We ran hybrid DFT (HSE06) on manganese bismuth telluride (Bi$_{2}$MnTe$_{4}$) in #166 and found that its calculated lowest direct bandgap is 1.21 eV. Measurements on it find a band gap of 0.17 eV (single crystal, 30 K, infrared interband onset). We ran hybrid DFT (HSE06) on CaPbF4 in Fd-3m (remark: without LO-TO splitting) and found that its highest phonon wavenumber at q = 0 (without LO–TO splitting) is 357 cm^-1.